α-tin(II) sulfide [No. 62] by r²SCAN, of the electrons alone, at long wavelengths -> birefringence 0.279, refractive index 3.529 [measured: SnS (Pnma): refractive index 3.6 (single crystal, doped, infrared reflectivity)]